WC predicts that In$_3$Au$_2$Co$_2$Sb$_3$ in P3m1 has an average DOS within approximately ±0.2 eV of the Fermi level of 0.585 states/eV per atom.
r²SCAN predicts that HgCoC$_4$N$_4$Se$_4$ in I$\bar{4}$ ((001) biaxial strain, ε = +0.8%) (remark: doubtful: it relaxed to a cell whose proportions differ from the given one's by over 8%) has a volume of 22.1 Å³/atom. As measured, unstrained HgCoC4N4Se4 (I-4) has a volume of 21.00 Å³/atom (213 K, diffraction).
HSE gives LaYSn$_2$Sb$_2$O$_{12}$ in P31m ((0001) biaxial strain, ε = +1.5%) a calculated minimum direct band gap of 3.493 eV.
MACE-MPA-0 (machine-learned potential) predicts that LaNiAl in C2/m has a formation enthalpy of -0.53 eV atom⁻¹.
HSE predicts that CoPtMn2 in I-4m2 (remark: doubtful: the run may have ended in a false, metastable or unconverged electronic or spin state) has an average DOS within approximately ±0.2 eV of the Fermi level of 0.556 states/eV per atom and a spin polarization near the Fermi level of -62.00 %.
GGA-PBEsol predicts that NbO$_2$ in I4$_1$/amd ((001) plane strained biaxially by +3%, remaining dimensions unchanged) has an average DOS within approximately ±0.2 eV of the Fermi level of 0.327 states/eV per atom, an E$_{strain}$ of 42.53 meV/atom and an avg. in-plane stress (+ = tension) of 17.89 GPa.
PET-OMat-S (machine-learned potential) predicts that wurtzite InN in P63mc (+2.25% biaxial strain in the (0001) plane, other dimensions held) (remark: without LO-TO splitting) has a highest Γ-point phonon frequency of 509 cm^-1. When InN (F-43m) is measured, the highest zone-centre phonon is 457 cm⁻¹ (film, Raman scattering).
GGA-PBEsol gives HgCd$_4$Se$_2$Te$_3$ in R3m a formation enthalpy of -0.38 eV atom⁻¹.
r²SCAN predicts that VSi$_2$ in I4/mmm (constrained to the VGe$_2$ lattice) has an elastic stiffness constant C$_{13}$ of 25.47 GPa, an elastic stiffness constant C$_{33}$ of 222.5 GPa, an elastic stiffness constant C$_{44}$ of 144.9 GPa, an isotropic Poisson ratio (VRH) of 0.096, an aggregate compressional wave velocity V$_P$ of 7.320 km s⁻¹ and a polycrystalline shear wave velocity of 4.894 km s⁻¹. When unstrained VSi2 (P6222) is measured, the Poisson's ratio is 0.158 (single crystal, Hill average of measured single-crystal elastic constants) and the transverse speed of sound is 5.535 km/s (ultrasonic). When unstrained VSi2 (P6422) is measured, the longitudinal speed of sound is 8.76 km/s (by ultrasonic measurement).
HSE06+D3(BJ) predicts that ZrV3S5Te3 in P3m1 has a magnetic moment per atom of 0.27 μB/atom.
GGA-PBEsol gives W$_4$CoGaS$_8$ in F$\bar{4}$3m (constrained to the Cr$_4$CoGaS$_8$ lattice) an average DOS within approximately ±0.4 eV of the Fermi level of 0.525 states/eV per atom.
rVV10 predicts that C6H5ClN2 in P-1 has a volume of 11.3 Å³/atom. Measurements on it find a volume of 12.61 Å³/atom (123 K, diffraction).
GGA-PBEsol predicts that SrPb$_4$Te$_2$Se$_3$ in Cm (remark: doubtful) has a directionally averaged hole effective mass (harmonic mean) of 0.233 m_0.
MS2 gives LiInGeSe4 in I-4 a directionally averaged hole effective mass (harmonic mean) of 0.500 m_0.
DFT-LDA predicts that Sn$_2$VSSe$_5$ in P3m1 has a magnetic moment per atom of 0.12 μB/atom.
PET-OMat-S (machine-learned potential) predicts that BAl$_3$Sb$_2$As$_2$ in Cmm2 (remark: without LO-TO splitting) has a highest Γ-point phonon frequency of 508 cm^-1.
MACE-MPA-0 (machine-learned potential) gives CdZnSi$_2$O$_6$ in P3m1 a formation enthalpy of -1.74 eV atom⁻¹.
HSE06+BSE gives KScO$_2$ in P6$_3$/mmc (P = 10 GPa) a lowest direct exciton binding energy of 0.755 eV, an energy of the first bright exciton of 5.359 eV and a refractive index n at 589 nm with electron-hole interaction of 2.039.
HSE gives NbVO4 in Pmc21 a highest spin moment of any atom of 1.630 Bohr magnetons.
PET-OMAD-S (machine-learned potential) predicts that SrBi$_2$SnO$_6$ in R3 has a volume of 15.5 Å³/atom.
GGA-PBEsol predicts that ScVTa2O8 in P2 (-1.5% biaxial strain in the (001) plane) has a volume of 11.0 Å³/atom.
PBEsol+U predicts that Ag$_2$FeCuP$_2$O$_8$ in P$\bar{4}$ (ε_[001] = +3%, uniaxial) has a magnetic moment per atom of 0.36 μB/atom.
HSE predicts that ScTiNi$_2$ in P4/mmm has an average DOS within approximately ±0.2 eV of the Fermi level of 0.572 states/eV per atom and a mean magnitude of the group velocity on the Fermi surface of 5.647 10⁵ m/s.
HSE gives Ta$_3$VC$_2$P$_2$ in P$\bar{3}$m1 a calculated band gap of 0.00 eV.
PET-MAD-S 1.6 (machine-learned potential) gives Hf$_2$GaAl$_3$ in R$\bar{3}$m a bulk elastic modulus of 119 GPa.
r²SCAN gives HfRh in Pmma (constrained to the NbRh lattice) an avg. NN distance r$_{NN}$ of 2.707 angstrom and a mean Hf-site bond distance (CN = 12) of 2.834 angstrom.
GGA-PBEsol gives Hg$_2$ZnSSe$_2$ in Cmc2$_1$ a formation enthalpy of -0.36 eV atom⁻¹.
rVV10 predicts that C$_3$H$_3$ClN$_2$O$_3$ in P2$_1$/m has a calculated minimum direct band gap of 2.886 eV.
HISS+SOC predicts that C$_4$H$_{20}$B$_4$Br$_2$N$_2$O$_6$ in P$\bar{1}$ (P = 3 GPa) has a calculated minimum direct band gap of 5.556 eV.
r²SCAN predicts that La4CoBiSb in Amm2 has a longest center-to-vertex distance in the La coordination polyhedron of 2.960 angstrom.
r²SCAN predicts that InGa$_3$N$_4$ in R3m (shear strain of +1.5% between the [0001] and [1$\bar{1}$00] directions) has a calculated minimum direct band gap of 0.905 eV. As measured, In0.25Ga0.75N (alloy, wurtzite, P63mc) has a band gap of 2.71 eV (film, spectroscopic ellipsometry).
GGA-PBEsol gives Li$_2$CdSiS$_2$Se$_2$ in Pm a strong optical absorption onset E$_{onset}$ at 10 μm⁻¹ of 3.078 eV, a R(589 nm) of 20.93 %, a refractive index n (λ = 589 nm) of 2.686, an extinction coefficient at 589 nm of 0.019, a refractive index n (λ = 193 nm) of 2.479 and an extinction coefficient at 193 nm of 1.497.